At the optB86b-vdW level, orthorhombic ZrTeSe4 [Cmc2_1] shows a ΔH_f of -0.72 eV per atom.
At the GGA-PBE level, Ca2YPt [Pnma] shows a ΔH_f of -0.60 eV per atom.
According to r2SCAN+rVV10, tetragonal La3Ac2Ni6Si6 [I4/mmm] has a ΔH_f of -0.70 eV per atom.
According to r2SCAN+rVV10, hexagonal HfAs(10-11) surface [P-6m2] has a surface energy of 1.61 J m-2.
According to HSE06 hybrid DFT, 4H-PbI2 has a theoretical minimum direct energy gap of 2.94 eV. In the lab, PbI2 (P63mc) shows a band gap of 2.46 eV (nanostructure, 6 nm, band-edge photoluminescence peak wavelength).
At the r2SCAN meta-GGA level, L21 Ni2NbAl shows an average volume per atom of 13.2 Å^3/atom.
At the optB86b-vdW level, NbSeS2 [P21/m] shows a crystal density of 5.12 g cm⁻³, a formation energy with respect to competing phases of 30 meV per atom and a density of states at the Fermi level of 0.32 per eV per atom.
According to GGA-PBE, orthorhombic CsPt2Zn(0 0 1) surface [Cmmm] has a surface energy of 0.28 J m-2.
At the r2SCAN+rVV10 level, orthorhombic BaCuScTe3 [Cmcm] shows a net spin moment of 0.00 Bohr magnetons per atom.
At the VASP (PBEsol) level, WSe2, doped with 10^17.1 cm⁻³ As, grown at 1100 °C with anion share 0.3 and 10^−3.5 bar of hydrogen, annealed at 425 °C shows a log₁₀ of the valence-band hole concentration in cm⁻³ of 17.02, a thermal ionisation energy of the acceptor of 0.0789 eV, a log₁₀ of the solute saturation concentration in cm⁻³ of 19.92 and a thermodynamic supersaturation of -0.926 eV.
According to r2SCAN meta-GGA, monoclinic CaSbO2I [P2_1/m] has a r2SCAN electronic dielectric constant of 4.37.
At the DFT code (PBEsol) level, HfO2: monoclinic HfO2 with 2 F and 1 N added, and 2 O removed, in charge state −1, structure 676e1d shows a ΔE vs. initial structure of 0.29 eV.
According to r2SCAN+rVV10, cubic MgPdBi [F-43m] has an average volume per atom of 22.2 Å^3/atom.
At the VASP (PBEsol) level, BP:Be ([Be] = 10^19 cm⁻³, growth temperature 1100 °C, anion share 0.5) shows a log₁₀ of the valence-band hole concentration in cm⁻³ of 18.87, a thermal ionisation energy of the acceptor of 0.0710 eV, a log₁₀ of the solute saturation concentration in cm⁻³ of 19.55 and a thermodynamic supersaturation of -0.233 eV.
At the DFT code (PBEsol) level, Si: silicon with 1 Ge and 1 P added, and 3 Si removed, in charge state −2, structure 1665ce shows a ΔE vs. initial structure of -0.28 eV.
According to r2SCAN+rVV10, triclinic BeNiF6 [P1] has an average volume per atom of 10.1 Å^3/atom.